formula; symmetry; system; functional; remark; result; measured
Hg3Zn3S4Se2; Pmm2; Cu substituting for Zn (site 3 of 3), 1 in 6; HSE06; -; substitution energy E_sub 2.0 eV; -
AlB2P2As; C2, no. 5; -; r2SCAN+SOC; doubtful: it includes the strain energy of another functional's geometry; enthalpy of formation -0.3 eV atom⁻¹; -
GeSi6; R-3m; Sn substituting for Ge, 1 in 8; HSE06; -; "computed largest spacing between adjacent energy levels near the Fermi level 1.031 eV; computed energy separation between the highest filled and lowest empty states 1.031 eV"; -
ordered CdS0.4Se0.4Te0.2; Cm, no. 8; (010) surface, 4.3 Å film; PBEsol; -; computed energy gap 2.0 eV; -
ordered ZnSn0.5Ge0.5As2; I-4, no. 82; (100) surface, 11.5 Å film; HSEsol; -; computed minimum vertical band gap 1.050 eV; -
PdNiZn5; P4/mmm, no. 123; neutral zinc self-interstitial, 28-atom cell, from the pure elements; HSE06; doubtful: it includes the strain energy of another functional's geometry; E_form -0.5 eV; -
Nb4GeSe8; C2/m, no. 12; two-dimensional (2D) nanosheet, 1 layer; vdW-DF2; -; density of states N(E) averaged over approximately EF ± 0.2 eV 0.598 states/eV per atom; -
FeRh2Pt; P4/mmm, no. 123; neutral rhodium on the platinum site, 32-atom cell; r2SCAN; -; "average outward breathing displacement of the defect's nearest neighbours -0.015 Å; largest displacement of a host atom 0.016 Å"; -
ordered In0.5Ga0.125Al0.375N; Cm, no. 8; neutral indium-site vacancy (site 4 of 4), 32-atom cell; rVV10; doubtful: the moment doesn't fit the electron count, so bands are partly filled on this k-mesh; "total spin magnetic moment of the cell 1.873 μ_B; largest on-site spin moment 0.425 μ_B"; -
Ba2Sn2Sb3; P-1; neutral Sb vacancy (site 2 of 3), 28-atom cell, from the pure elements; r2SCAN; doubtful: it relaxed to a cell whose proportions differ from the given one's by over 8%; E_form 0.9 eV; -
KNa2Au3AsP; R3m, no. 160; -; r2SCAN; -; average volume per atom 24 Å3/atom; -
Sc6S5; C2/m; (110) surface, 10.3 Å film; r2SCAN+D3(BJ); -; density of states N(E) averaged over approximately EF ± 0.2 eV 0.624 states/eV per atom; -
ordered Hf0.5Zr0.5NbSn; I4mm, no. 107; aluminum substituting for tin (next to 4 Hf, 4 Nb and 1 Zr), 1 in 10; r2SCAN+rVV10+SOC; -; density of states N(E) averaged over approximately EF ± 0.4 eV 0.596 states/eV per atom; -
LaO2; P-1; (100) surface, 8.8 Å film; vdW-DF2; doubtful: it includes the strain energy of another functional's geometry; surface formation energy 0.9 J/m2; -
VCrRuGa; F-43m; (110) surface, 4.2 Å film; PBEsol; doubtful; work function 4.7 eV; -
AgCu3; Imma, no. 74; (001) surface, 22.1 Å film; PBEsol; -; work function 4.5 eV; -
ordered GaP0.4Sb0.6; Imm2, no. 44; (100) surface, 6.2 Å film; PBEsol; -; VBM depth below vacuum 4.9 eV; -
ordered Cs1.5Rb0.5Cd2OSe2; P1, no. 1; -; PBEsol; -; "reciprocal of the direction-averaged inverse hole effective mass 0.594 m_0; mixing enthalpy with respect to C2/m Cs2Cd2OSe2 and C2/m Rb2Cd2OSe2 1.572 meV atom⁻¹"; -
Sc5ZrRh6; C2/m, no. 12; palladium substituting for rhodium (next to 6 Sc and 2 Zr), 1 in 18; PBEsol; -; density of states N(E) averaged over approximately EF ± 0.4 eV 0.554 states/eV per atom; -
trigonal BaSi2; P-3m1; neutral C interstitial, 27-atom cell, Si-rich; r2SCAN+D4; doubtful: it includes the strain energy of another functional's geometry; E_form 2.3 eV; -
argentous fluoride (AgF); P63/mmc, no. 194; -; HSE06; -; "computed largest spacing between adjacent energy levels near the Fermi level 1.498 eV; computed energy separation between the highest filled and lowest empty states 1.498 eV"; AgF (Fm-3m): band gap 2.8 eV
cadmium monoxide (CdO); P63/m, no. 176; -; r2SCAN; -; average volume per atom 20 Å3/atom; CdO (Fm-3m): volume 12.94 Å³/atom (diffraction)
ordered KTe0.5Se1.5; P21/c, no. 14; (001) surface, 6.3 Å film; GAM; -; electron affinity χ 3.1 eV; -
KTaN2; I-42d, no. 122; (110) surface, 4.1 Å film; r2SCAN+rVV10; -; electron affinity χ 2.6 eV; -